DFT results

ordered Sn0.5Ge0.5O2 (No. 109) by DFT (PBE) -> unit-cell parameter a 6.617 Å, c 6.150 Å, mass density 6.299 g/cc, average nearest-neighbor distance ⟨d_NN⟩ 1.933 Å
CsCdFeF6 (Imma) by PBE+U -> magnetization M 0.0 μB per atom
cubic BTO by DFT (PBE) (remark: without LO-TO splitting) -> top zone-centre optical mode 453 1/cm [measured: BaTiO3 (tetragonal perovskite, P4mm): highest zone-centre phonon = 520 cm⁻¹ (powder, 300 K, Raman spectroscopy)]
VMoSe3Te (No. 156) by DFT-LDA -> mean atomic volume 20 Å³ per atom
orthorhombic magnesium silicon nitride (No. 33), under uniaxial strain of +1.2% in the [010] direction by HSE03 -> calculated band gap 5.2 eV [measured: unstrained MgSiN2 (Pna21): band gap = 5.6 eV (X-ray emission and absorption)]
tolbachite (cupric chloride) (No. 12), under +4.5% shear between [100] and [010] by DFT (PBEsol) -> largest local magnetic moment (spin contribution) 0.492 μB [measured: unstrained CuCl2 (monoclinic layered, C2/m): ordered moment = 0.5 μB (for Cu, 2 K, neutron powder diffraction)]
LiCuS (lithium copper sulfide) (No. 216) by r²SCAN+D3(BJ) -> directionally averaged hole effective mass (harmonic mean) 0.530 m_0, Hill-averaged shear modulus G_H 46.90 GPa, polycrystalline Young's modulus (Hill) 117.2 GPa, elastic stiffness c11 128.6 GPa, elastic stiffness c12 52.59 GPa
InBNP (No. 160) by r2SCAN meta-GGA -> electron band mass 0.16 m_0
K2AgGaF6 (potassium silver gallium fluoride) (No. 225) by PET-OMat-S+D3(BJ) (machine-learned potential) -> Hill-averaged shear modulus G_H 13.27 GPa, polycrystalline Young's modulus (Hill) 36.65 GPa, elastic stiffness c11 86.82 GPa, elastic stiffness c12 33.79 GPa, elastic stiffness c44 8.01 GPa, Poisson's ratio (Hill) 0.381
SnBiSbS4 (No. 160) by rSCAN (remark: doubtful: it includes the strain energy of another functional's geometry) -> heat of formation -0.3 eV per atom
Si3C (No. 164) by DFT-LDA -> electronic DOS in a window of about ±0.2 eV centered on the Fermi energy 0.276 states/eV per atom
hafnium silicon selenide (No. 129) by PBE+D3(BJ) -> mass density 8.968 g/cc, average nearest-neighbor distance ⟨d_NN⟩ 2.660 Å, unit-cell parameter a 3.571 Å, c 8.294 Å, average distance from the Se site to its 4 nearest neighbors 2.727 Å [measured: density = 8.65 g/cm³ (tetragonal, X-ray density), a = 3.63, c = 8.32 Å]
ordered In1.5Al0.5O3 (No. 146) by SevenNet-0 (machine-learned potential) -> elastic stiffness c44 59.85 GPa, Poisson's ratio (Hill) 0.323, isotropic aggregate V_P 6.167 km s⁻¹, v_t (polycrystal) 3.151 km s⁻¹, θ_D^el 458.9 K
B2 AlRu (Pm-3m) by DFT (PBE) -> mean atomic volume 14 Å³ per atom [measured: volume = 13.39 Å³/atom (diffraction)]
Ge2Si3C5 (P3m1), +3% biaxial strain in the (0001) plane by HSE06@PBE -> calculated band gap 2.8 eV
Zr3C2 (P63/mmc) by DFT (PBEsol) -> electronic DOS in a window of about ±0.2 eV centered on the Fermi energy 0.249 states/eV per atom
CdI2-type magnesium iodide by GW (G0W0@PBE) -> calculated band gap 5.2 eV
calcite-type AlBO3 (R-3c) by DFT (PBEsol) (remark: without LO-TO splitting) -> top zone-centre optical mode 1246 1/cm
ordered Ge0.75Si0.25 (No. 156) by r²SCAN+rVV10 -> heat of formation 0.0 eV per atom
LiAgSe (lithium silver selenide) (No. 129) by DFT (PBEsol) -> heat of formation -0.6 eV per atom
CoPd intermetallic (No. 187), ε = +1.5% along [0001], all other strain components zero by DFT (PBEsol) -> average nearest-neighbor distance ⟨d_NN⟩ 2.619 Å, shortest Pd–neighbor distance in the first coordination shell 2.619 Å, longest center-to-vertex distance in the Pd coordination polyhedron 2.653 Å
FeNiB (Ima2), -1.2% uniaxial strain along [010] by DFT-LDA -> calculated band gap 0.0 eV
InTe (R3m) by DFT (PBE) -> calculated band gap 0.2 eV [measured: InTe (tetragonal TlSe-type, I4/mcm): band gap = 0.4 eV (77 K, scanning tunnelling spectroscopy)]
Nb2V2CN3 (Cm) by DFT (PBE) -> shortest Nb–neighbor distance in the first coordination shell 2.064 Å, longest center-to-vertex distance in the Nb coordination polyhedron 2.270 Å
cubic double perovskite Cs2InSbBr6 by DFT (PBEsol) -> bulk modulus B_0 19 GPa
CdI2-type iridium ditelluride by PBE+D3(BJ) -> frequency of the lowest Γ-point optical mode (negative values denote imaginary frequencies) 122.9 1/cm
Sr6SnPbO2 (strontium tin lead oxide) (No. 139) by DFT (PBE) -> unit-cell parameter a 7.326 Å, c 10.38 Å, mass density 5.266 g/cc, average nearest-neighbor distance ⟨d_NN⟩ 2.806 Å
Pb2TiSnO6 (lead titanium tin oxide) (No. 87), at p = 8 GPa by DFT (PBEsol) -> unit-cell parameter a 5.532 Å, c 7.983 Å, mass density 9.202 g/cc, average nearest-neighbor distance ⟨d_NN⟩ 2.075 Å, average distance from the Ti site to its 6 nearest neighbors 1.938 Å
gamma-Si3N4 (Fd-3m), at 15 GPa by DFT (PBEsol) -> mean atomic volume 8 Å³ per atom [measured: Si3N4 (P63/m) at ambient pressure: volume = 10.39 Å³/atom (200 K, diffraction)]
yttrium scandate (No. 221) by DFT (PBEsol) (remark: doubtful: it includes the strain energy of another functional's geometry) -> heat of formation -3.1 eV per atom
HfTi2NbSi8 (hafnium titanium niobium silicide) (No. 6) by r2SCAN meta-GGA -> mean atomic volume 15 Å³ per atom
ordered Sn0.25Ge0.75Se (No. 6) by rSCAN (remark: doubtful: it includes the strain energy of another functional's geometry) -> heat of formation -0.2 eV per atom